elpasolite-type Rb<sub>2</sub>NaAlF<sub>6</sub> by PBEsol+D3 => formation energy -3.4 eV/atom
PbZnSeTe [R3m], on the lattice of PbSnSeTe by SevenNet-l3i5 (machine-learned potential) => lowest zone-centre optic mode frequency (negative when imaginary) 19.45 1/cm
Pt<sub>3</sub>S<sub>2</sub>Se<sub>4</sub> [Cm, No. 8] by PET-OMAD-S (machine-learned potential) (remark: doubtful: it includes the strain energy of another functional's geometry) => configurational energy relative to the ordered C2/m structure containing 50% unlike pairs 0.751 meV atom⁻¹
BiSb<sub>5</sub>Se<sub>2</sub>Te<sub>7</sub>, sheet by DFT (LDA) (remark: doubtful) => electron affinity χ 4.9 eV
ZnGeN2 [P-6m2] by PET-OMAD-S (machine-learned potential) (remark: without LO-TO splitting) => top zone-centre optical mode 520 1/cm [measured: ZnGeN2 (Pna21): highest zone-centre phonon = 785.9 cm⁻¹ (single crystal, polarized micro-Raman)]
MnFe2Co9 [P4/mmm] by MEAM (force field) => average volume per atom 11 Å3/atom
Mn<sub>2</sub>PBr [P3m1, No. 156] by DFT-PBE (remark: not the ground state) => density of states within about 0.2 eV of the Fermi energy 0.598 states/eV per atom, ⟨v<sub>F</sub>⟩ 2.180 10⁵ m/s, spin polarization near E<sub>F</sub> -63.65 %, highest spin moment of any atom 3.755 μB
titanium(III) oxide [R3m, No. 160] by DFT-PBEsol => density of states within about 0.2 eV of the Fermi energy 0.614 states/eV per atom, spin polarization near E<sub>F</sub> 15.17 %, highest spin moment of any atom 0.448 μB